| Compound | Space group | expt. | Method | Result |
|---|---|---|---|---|
| BiTlCd<sub>2</sub>Mg<sub>2</sub>As<sub>4</sub> | P2/m | - | a learned potential, on a structure that the potential relaxed and DFT didn't | volume after relaxation with a machine-learning interatomic potential instead of DFT 24.48 A^3/atom; MLFF formation energy E<sub>form</sub> of the MLFF-optimised structure without DFT re-optimisation -0.228 eV atom⁻¹; MLP-predicted formation energy with respect to competing phases for a structure relaxed by the MLP only, without DFT 93 meV atom⁻¹ |
| AlYSr<sub>2</sub>O<sub>5</sub> | C2/m | - | r2SCAN+rVV10 | cell volume per atom 12.9 A^3/atom |
| FeCuY<sub>2</sub>O<sub>5</sub> | P31m | - | r2SCAN+U | shear modulus 45 GPa; modulus of elasticity in tension 122 GPa |
| corundum-type gallium oxide | - | smallest direct gap = 5.3 eV (α (corundum)) | HSE06 | calculated min. direct gap 4.87 eV |
| SiOS | I212121 | - | r2SCAN+rVV10 | cell volume per atom 18.0 A^3/atom |
| SnTa<sub>4</sub>As<sub>5</sub> | P1 | - | r2SCAN+rVV10 | calculated density 10.82 g/cm³; energy relative to competing phases 40 meV atom⁻¹; atomization energy per atom 5.74 eV atom⁻¹; density of states at the Fermi level 0.18 per eV per atom |
| aluminum phosphate | P-1 | - | DD-RSH-CAM | calculated energy by which the lowest direct gap exceeds the band gap with the DD-RSH-CAM functional 0.00 eV |
| V<sub>2</sub>SrO<sub>5</sub> | P2<sub>1</sub>2<sub>1</sub>2<sub>1</sub> | - | r2SCAN+U | maximum local moment m<sub>max</sub> 1.44 Bohr magnetons; magnetization 0.23 T; FM stabilisation energy against the most favourable competing order 2 meV per magnetic atom |
| Ta<sub>2</sub>Se<sub>5</sub> | R-3m | - | r2SCAN+rVV10 | calculated density 8.04 g/cm³; energy relative to competing phases 245 meV atom⁻¹; atomization energy per atom 4.91 eV atom⁻¹; density of states at the Fermi level 0.60 per eV per atom |
| (12-1)-oriented Cr<sub>2</sub>Ti<sub>5</sub>C<sub>7</sub> surface | P-1 | - | r2SCAN | surface energy γ 1.55 J m-2 |
| WSe2 | Pnma | WSe2 (P63/mmc): formation enthalpy = -190 kJ/mol (at 298 K) | r2SCAN | E<sub>form</sub> -0.52 eV atom⁻¹ |
| Ga<sub>5</sub>C<sub>4</sub> | P2/m | - | r2SCAN | cell volume per atom 15.4 A^3/atom |